Cu₃O₄Si (space group Cccm) by r2SCAN+U → maximum local magnetic moment 0.68 μ_B, spontaneous magnetization 0.00 T, energy change from FM to the most stable non-FM ordering -17 meV per magnetic atom
BaSrHfNbO6 (space group F-43m) by r2SCAN (remark: the magnetic order is undecided) → maximum local magnetic moment 0.17 μ_B, spontaneous magnetization 0.00 T, magnitude of the spin polarization at the Fermi level 0.00 %, energy change from FM to the most stable non-FM ordering -3 meV per magnetic atom
Mn₂O₈V₃ (space group C2/m) by r2SCAN+U → maximum local magnetic moment 4.15 μ_B, spontaneous magnetization 0.00 T, energy change from FM to the most stable non-FM ordering -3 meV per magnetic atom
hexagonal Mn₅Si₃ (space group P6₃/mcm) by r2SCAN → maximum local magnetic moment 3.25 μ_B, spontaneous magnetization 1.62 T, magnitude of the spin polarization at the Fermi level 8 %, energy change from FM to the most stable non-FM ordering 88 meV per magnetic atom; vs measured: ordered moment = 2.3 μB (for Mn, the largest of the sites' moments)
LaMnNbO₆Sr (space group Pc) by r2SCAN+U → maximum local magnetic moment 4.21 μ_B, spontaneous magnetization 0.00 T, energy change from FM to the most stable non-FM ordering -7 meV per magnetic atom
Co₂Ni₃ (space group I4/mmm) by PBEsol → maximum local magnetic moment 1.71 μ_B, spontaneous magnetization 1.18 T, magnitude of the spin polarization at the Fermi level 67 %, energy change from FM to the most stable non-FM ordering 19 meV per magnetic atom; vs measured: Ni0.6Co0.4 (alloy, fcc, Fm-3m): saturation magnetisation = 1.16 T
τ-AlMn (space group P4/mmm) by r2SCAN → maximum local magnetic moment 3.16 μ_B, spontaneous magnetization 0.00 T, magnitude of the spin polarization at the Fermi level 0.00 %, energy change from FM to the most stable non-FM ordering -47 meV per magnetic atom; vs measured: AlMn (phase not stated): saturation magnetisation = 0.704 T; AlMn (τ, P4/mmm): ordered moment = 1.94 μB (for Mn)
Hf₂Mn (space group Fd-3m) by r2SCAN → maximum local magnetic moment 3.04 μ_B, spontaneous magnetization 0.00 T, magnitude of the spin polarization at the Fermi level 0.00 %, energy change from FM to the most stable non-FM ordering -120 meV per magnetic atom
NpRu6Al5 (space group Cmmm) by r2SCAN → maximum local magnetic moment 2.13 μ_B, spontaneous magnetization 0.10 T, magnitude of the spin polarization at the Fermi level 12 %, energy change from FM to the most stable non-FM ordering 10 meV per magnetic atom
Ni2Ir (space group Immm) by r2SCAN → maximum local magnetic moment 0.86 μ_B, spontaneous magnetization 0.79 T, magnitude of the spin polarization at the Fermi level 26 %, energy change from FM to the most stable non-FM ordering 56 meV per magnetic atom
wolframite-type MnMoO4 (space group P2/c) by r2SCAN+U → maximum local magnetic moment 4.11 μ_B, spontaneous magnetization 0.00 T, energy change from FM to the most stable non-FM ordering -6 meV per magnetic atom
Cr₄Mo (space group I4/m) by r2SCAN → maximum local magnetic moment 2.32 μ_B, spontaneous magnetization 0.00 T, magnitude of the spin polarization at the Fermi level 0.00 %, energy change from FM to the most stable non-FM ordering -226 meV per magnetic atom
Ca2InOsO6 (space group P21/c) by r2SCAN → maximum local magnetic moment 1.38 μ_B, spontaneous magnetization 0.00 T, energy change from FM to the most stable non-FM ordering -16 meV per magnetic atom
Ba2GdWO6 (space group Fm-3m) by r2SCAN (remark: the magnetic order is undecided) → maximum local magnetic moment 6.87 μ_B, spontaneous magnetization 0.61 T, magnitude of the spin polarization at the Fermi level 87 %, energy change from FM to the most stable non-FM ordering 2 meV per magnetic atom
Cr₄S₈Si (space group F-43m) by r2SCAN+U → maximum local magnetic moment 2.81 μ_B, spontaneous magnetization 0.00 T, energy change from FM to the most stable non-FM ordering -10 meV per magnetic atom
EuB2S4 (space group P21/c) by r2SCAN → maximum local magnetic moment 6.87 μ_B, spontaneous magnetization 0.63 T, energy change from FM to the most stable non-FM ordering 1 meV per magnetic atom